Ge$_2$SeTe in Cm was studied in HSE, where its lattice constant a equals 7.544 Å, its lattice constant b equals 4.058 Å, its lattice constant c equals 6.992 Å, its density equals 5.751 g/cm³, its mean distance to the nearest neighbour equals 2.671 Å and its β of the conventional cell equals 108.3 °.
When unstrained Np (β (Ad), P4/nmm) is measured, a = 4.9, c = 3.39 Å (form stable at 278-540 C). When unstrained Np (β, P4/nmm) is measured, the density is 19.36 g/cm³ (high-temperature phase). Np in P4/nmm (+3.6% (001) biaxial strain) was studied in r²SCAN, where its lattice constant a equals 4.735 Å, its lattice constant c equals 3.341 Å, its density equals 21.02 g/cm³, its mean distance to the nearest neighbour equals 2.575 Å, its shortest distance from Np to its first shell of neighbours equals 2.575 Å and its longest distance from Np to its first shell of neighbours equals 2.575 Å.
YScTaNbO$_8$ in P2 was studied in r²SCAN, where its lattice constant a equals 4.986 Å, its lattice constant b equals 5.658 Å, its lattice constant c equals 5.183 Å, its density equals 6.095 g/cm³, its mean distance to the nearest neighbour equals 1.960 Å and its β of the conventional cell equals 93.28 °.
Within r²SCAN, TiW$_2$Al$_6$ in C222 (at 9 GPa) is found to have a lattice constant a of 4.787 Å, a lattice constant b of 8.266 Å, a lattice constant c of 6.706 Å, a density of 7.226 g/cm³, a mean distance to the nearest neighbour of 2.587 Å and a shortest distance from Ti to its first shell of neighbours of 2.665 Å.
Within r²SCAN+rVV10, Sn$_3$ZnO$_4$ in Amm2 is found to have a lattice constant a of 3.872 Å, a lattice constant b of 7.416 Å, a lattice constant c of 9.506 Å, a density of 5.908 g/cm³ and a mean distance to the nearest neighbour of 2.089 Å.
Within GGA-PBEsol, K2InBiI6 in R3 is found to have a lattice constant a of 8.478 Å, a lattice constant c of 21.77 Å, a density of 4.277 g/cm³ and a mean distance to the nearest neighbour of 3.186 Å.
Within GGA-PBEsol, Fe3CoPt4 in P4/mmm is found to have a lattice constant a of 2.675 Å, a lattice constant c of 14.85 Å, a density of 15.73 g/cm³ and a mean distance to the nearest neighbour of 2.644 Å.
Within r²SCAN, K2PdSe2 in Immm is found to have a lattice constant a of 3.771 Å, a lattice constant b of 7.429 Å, a lattice constant c of 9.689 Å, a density of 4.192 g/cm³ and a mean distance to the nearest neighbour of 2.846 Å.
Within r²SCAN, Zr2RuPt3Si4 in P-4m2 (at 15 GPa) is found to have a lattice constant a of 3.829 Å, a lattice constant c of 10.23 Å, a density of 10.87 g/cm³, a mean distance to the nearest neighbour of 2.444 Å, a shortest distance from Zr to its first shell of neighbours of 2.861 Å and a longest distance from Zr to its first shell of neighbours of 3.040 Å.
Within HSE, CsTaAs2O8 in C2/m (-1% biaxial strain in the (010) plane) is found to have a lattice constant a of 8.878 Å, a lattice constant b of 5.477 Å, a lattice constant c of 9.049 Å, a density of 4.473 g/cm³, a mean distance to the nearest neighbour of 1.818 Å and a shortest distance from As to its first shell of neighbours of 1.630 Å.
Experiment gives unstrained Pt3In2 (hexagonal Pt3Tl2 type, P63/mmc) a = 5.576, c = 13.692 Å (300 K, x-ray powder diffraction). Within r²SCAN, Pt$_3$In$_2$ in P6$_3$/mmc (-2% axial strain in the [1$\bar{1}$00] direction) is found to have a lattice constant a of 5.546 Å, a lattice constant c of 13.92 Å, a density of 14.40 g/cm³, a mean distance to the nearest neighbour of 2.743 Å, a shortest distance from In to its first shell of neighbours of 2.734 Å and a longest distance from In to its first shell of neighbours of 2.906 Å.
Within GGA-PBEsol, SnCd$_3$STe$_3$ in P3m1 is found to have a lattice constant a of 4.677 Å, a lattice constant c of 13.91 Å, a density of 5.487 g/cm³ and a mean distance to the nearest neighbour of 2.746 Å.